First-principles data

GaB4P4Sb in Imm2, no. 44 / SCAN (remark: doubtful: it includes the strain energy of another functional's geometry) / E_f: -0.13 eV atom⁻¹
In2Al3AsBi4 in R3m / r2SCAN / calculated density: 6.213 g/cm³ / average nearest-neighbor distance: 2.733 Å / cell parameter a: 4.509 Å / c-axis length: 55.61 Å / ⟨dNN⟩ (Bi site, 4-fold coordination): 2.798 Å
CsBr in P63/mmc / HSE06 / calculated energy gap: 5.14 eV [measured: CsBr (Pm-3m): band gap = 7.18 eV]
Cd2P2O7 in C2/m, no. 12 / HSE06 / V/N: 12.6 Å3/atom [measured: Cd2P2O7 (P-1): volume = 12.12 Å³/atom (292 K, diffraction)]